Calculated properties

hexagonal Ca5P3H (P63/mcm)
functional: r²SCAN
unit cell dimension a: 8.245 Å
lattice constant c: 6.555 Å

trigonal Sc4InAlN6 (P3m1), Hg substitutional on In, substituted fraction x = 1/4
functional: r²SCAN
unit cell dimension a: 3.166 Å
lattice constant c: 15.39 Å
average of the 6 shortest interatomic distances from the doping site: 2.382 Å
ΔV_atom/V_atom: 0.584 %

Cd3HgZn4S8 (Pm), Al substituting for Cd (site 3 of 3), 1 in 6
functional: r²SCAN
unit cell dimension a: 6.901 Å
cell length b: 3.944 Å
lattice constant c: 13.24 Å
average of the 4 shortest interatomic distances from the doping site: 2.272 Å
ΔV_atom/V_atom: -0.809 %

rhombohedral ordered SnS0.5Se0.5 (R3m)
functional: rVV10
unit cell dimension a: 4.108 Å
lattice constant c: 23.39 Å

hexagonal Ti4N2AsSb (P-6m2)
functional: r²SCAN
unit cell dimension a: 3.226 Å
lattice constant c: 12.17 Å

D023 zirconium trialuminide
functional: r²SCAN
unit cell dimension a: 3.998 Å
lattice constant c: 17.22 Å
volumetric mass density: 4.155 g/cc
mean nearest-neighbour distance: 2.828 Å
min. internuclear distance: 2.827 Å
measured: a = 4.009, c = 17.261 Å (diffraction), density = 4.1 g/cm³ (tetragonal)

Mg2Rh2Zn (P4/mbm)
functional: r²SCAN
unit cell dimension a: 6.488 Å
lattice constant c: 3.809 Å
volumetric mass density: 6.625 g/cc
mean nearest-neighbour distance: 2.545 Å
min. internuclear distance: 2.498 Å

rhombohedral Cd2HgO3 (R-3m), Au substitutional on Cd, substituted fraction x = 1/8
functional: r²SCAN
unit cell dimension a: 3.413 Å
lattice constant c: 26.72 Å
average of the 6 shortest interatomic distances from the doping site: 2.389 Å
ΔV_atom/V_atom: -0.394 %